Calculations on Ag₄CuIr₃(SO₄)₈ (#2) with DFT (r2SCAN) yield a volume per atom of 13 Å³ per atom.
With r2SCAN+rVV10, we obtain for La₃NbO₄Br₆ (#176) a volume per atom of 23 Å³ per atom.
Calculations on YMn2C2 (Fddd) with DFT (r2SCAN) yield a volume per atom of 12 Å³ per atom.
With r2SCAN+U, we obtain for Ca₇Ce₈Re₈CdH₄₈ (#216) a volume per atom of 11 Å³ per atom.
With DFT (r2SCAN), we obtain for UPt₈ (#139) a volume per atom of 16 Å³ per atom.
Calculations on Ca3MnZr4(AsO4)8 (I-42m) with B3LYP yield a volume per atom of 12 Å³ per atom.
With DFT (r2SCAN), we obtain for Sr₃Nb₄O₁₂ (#204) a volume per atom of 13 Å³ per atom.
Calculations on Ta₂Cr₃Si (#194) with DFT (r2SCAN) yield a volume per atom of 14 Å³ per atom.
With r2SCAN+rVV10, we obtain for Ca8Bi5As (I-4) a volume per atom of 30 Å³ per atom.
Calculations on Ag₂MgGeS₄ (#7) with DFT (r2SCAN) yield a volume per atom of 22 Å³ per atom.
Calculations on Hf₃Ta₂Ge₃ (#193) with DFT (PBEsol) yield a volume per atom of 18 Å³ per atom.
With DFT (r2SCAN), we obtain for FeCoAl₂ (#123) a volume per atom of 12 Å³ per atom.
Calculations on double perovskite Cs₂NaScCl₆ (#225) with r2SCAN+rVV10 yield a volume per atom of 28 Å³ per atom.
Calculations on Mg2Zn11 (Pm-3) with DFT (r2SCAN) yield a volume per atom of 15 Å³ per atom. As measured, it has a volume of 16.04 Å³/atom (diffraction).
Calculations on LaAg5Cd7 (Imm2) with DFT (r2SCAN) yield a volume per atom of 21 Å³ per atom.
With r2SCAN+rVV10, we obtain for Cs₂InCl₅ (#123) a volume per atom of 34 Å³ per atom.
With DFT (r2SCAN), we obtain for CaDy₂Te₄ (#10) a volume per atom of 35 Å³ per atom.
With r2SCAN+rVV10, we obtain for Mg₂Al₂O₅ (#46) a volume per atom of 10 Å³ per atom.
Calculations on Gd24YGa7O48 (Cm) with DFT (r2SCAN) yield a volume per atom of 14 Å³ per atom.
Calculations on hexagonal FeGe with DFT (r2SCAN) yield a volume per atom of 15 Å³ per atom. As measured, FeGe (P213) has a volume of 12.89 Å³/atom (diffraction).
With r2SCAN+rVV10, we obtain for NdAgSn (#186) a volume per atom of 25 Å³ per atom.
Calculations on Al₂MoO₆ (#136) with r2SCAN+U yield a volume per atom of 10 Å³ per atom.
With DFT (r2SCAN), we obtain for Mg₄Ir₇Ge₆ (#229) a volume per atom of 16 Å³ per atom.
Calculations on Sr₃CuZn₃ (#12) with DFT (r2SCAN) yield a volume per atom of 27 Å³ per atom.
With DFT (r2SCAN), we obtain for HfTi₅N₅ (#8) a volume per atom of 11 Å³ per atom.
Calculations on RbLiSnO₂ (#12) with r2SCAN+rVV10 yield a volume per atom of 19 Å³ per atom.
Calculations on CuIn₃P₂Te₂ (#35) with DFT (r2SCAN) yield a volume per atom of 28 Å³ per atom.
With DFT (r2SCAN), we obtain for Hf₆GaSb₂ (#189) a volume per atom of 21 Å³ per atom.
With r2SCAN+rVV10, we obtain for YCBr (#12) a volume per atom of 21 Å³ per atom.
With hybrid DFT (HSE06), we obtain for MgZnTeSe (P3m1) a volume per atom of 28 Å³ per atom.
With hybrid DFT (HSE06), we obtain for ErBi₃O₆ (#148) a volume per atom of 17 Å³ per atom.
Calculations on LiSnCl3 (R-3) with r2SCAN+rVV10 yield a volume per atom of 25 Å³ per atom.